Computed values

[HSE12s] Ga6AuLa [P4/mmm, #123], pressurized to 20 GPa (remark: without LO-TO splitting): highest zone-center phonon frequency = 326 cm-1
[DFT-PBEsol] Mo4HfSc [F-43m, #216]: density of states within about 0.2 eV of the Fermi level = 0.734 states/eV per atom, shear modulus (Hill average) = 63.56 GPa, Young's modulus (Hill average) = 171.7 GPa, elastic constant C11 = 260.1 GPa, elastic constant C12 = 157.5 GPa, elastic constant C44 = 73.37 GPa
[AM05] GaCo4Y [F-43m, #216], -2% [001] uniaxial strain: net magnetic moment = 0.75 μB/atom; vs expt.: unstrained GaCo4Y (alloy, P6/mmm): saturation moment per atom = 0.7167 μB (4 K, magnetisation to 9 T)
[HISS] TiLuNO2 [I212121, #24]: volume = 11.1 Å³/atom
[DFT (LDA)] Zr3MgN [Pm-3m, #221]: density of states within about 0.2 eV of the Fermi level = 0.465 states/eV per atom, shear modulus (Hill average) = 77.81 GPa, Young's modulus (Hill average) = 197.8 GPa, elastic constant C11 = 258.0 GPa, elastic constant C12 = 86.54 GPa, elastic constant C44 = 72.95 GPa
[DFT-r2SCAN] Al2Ga4SbAs5 [C2, #5] (remark: doubtful: the cell and its end members may not have kept one structure): energy of mixing from Ga2AlSb3 and Ga2AlAs3 in the F222 structure = 13.54 meV/atom
[PET-OMAD-S+D3(BJ) (machine-learned potential)] Mo3WSe8 [P-6m2, #187], -1.5% [11-20] uniaxial strain: volume = 18.6 Å³/atom
[DFT-r2SCAN] BeCd2Mg2Te5 [R3m, #160]: density = 4.757 g/cm³, mean distance to the nearest neighbour = 2.700 Å, lattice constant a = 4.483 Å, lattice constant c = 55.39 Å, mean distance from the Be site to its 4 nearest neighbours = 2.616 Å
[DFT-PBEsol] ScK2SbS4 [P2/m, #10]: hole mass (harmonic mean over directions) = 0.586 m_e, shear modulus (Hill average) = 29.73 GPa, Young's modulus (Hill average) = 73.99 GPa, highest zone-centre vibration of the computed cell = 289.4 cm⁻¹, Poisson's ratio (Hill average) = 0.244, longitudinal speed of sound in a polycrystal = 5.200 km/s
[PET-OMAD-S (machine-learned potential)] NaBC [P-6m2, #187]: lowest optical phonon at the zone centre (negative if imaginary) = 179.8 cm⁻¹
[rVV10] Bi3SbTe4I4 [P3m1, #156]: hole mass (harmonic mean over directions) = 0.636 m_e, shear modulus (Hill average) = 12.65 GPa, Young's modulus (Hill average) = 32.34 GPa, elastic constant C11 = 49.06 GPa, elastic constant C12 = 15.02 GPa, elastic constant C13 = 15.58 GPa
[DFT-r2SCAN] Hf3TiC4 [P4/mmm]: formation energy = -1.08 eV/atom
[PET-OMAD-S (machine-learned potential)] V4ZnC2P [P-6m2]: bulk modulus = 178 GPa
[DD-RSH-CAM] ScAsO3 [R3m, #160]: calculated band gap = 6.98 eV
[DFT-HSE06] HgZnCaF6 [Imm2, #44] (remark: doubtful: it includes the strain energy of another functional's geometry): formation energy = -2.61 eV/atom
[DFT-PBEsol] GaIn5Co4Mn2 [I4/mmm, #139]: net magnetic moment = 0.44 μB/atom
[DFT-PBEsol] cesium titanium(IV) chloride [Fm-3m, #225] (remark: without LO-TO splitting): highest zone-center phonon frequency = 326 cm-1
[MACE-MPA-0 (machine-learned potential)] potassium fluoroselenite [P21/m, #11]: lowest optical phonon at the zone centre (negative if imaginary) = 44.38 cm⁻¹
[MEAM (force field)] Ni10CoMn [C2/m, #12]: volume = 11.1 Å³/atom
[DFT-r2SCAN] MoLaN3 [Pmc21, #26], +0.8% [010] uniaxial strain: lowest optical phonon at the zone centre (negative if imaginary) = 57.96 cm⁻¹, mean electronic relative permittivity = 10.72, long-wavelength refractive index (mean over directions) = 3.274
[PET-MAD-S 1.6 (machine-learned potential)] AuCNS [R3m, #160]: volume = 21.4 Å³/atom
[DFT-HSE06] WAlS4 [Cmmm]: density of states within about 0.4 eV of the Fermi level = 0.413 states/eV per atom
[WC] Li4OI2 [I4/mmm, #139]: calculated band gap = 4.19 eV
[PET-OMAD-S+D3(BJ) (machine-learned potential)] InAlN2 [R-3m], +1.2% biaxial strain in the (0001) plane: energy relative to the unstrained cell = 5.152 meV/atom, mean in-plane stress, positive in tension = 6.568 GPa